Computed values

When indium borate (space group Cmcm, #63) is calculated with r²SCAN+rVV10, the volume per atom is 11 A^3/atom. In the lab, InBO3 (R-3c) shows a volume of 10.36 Å³/atom (296 K, diffraction).
When the Cu₃O₄(102) surface (space group P1̄, #2) is calculated with r²SCAN+U+rVV10, the E_surf is 1.1 J/m².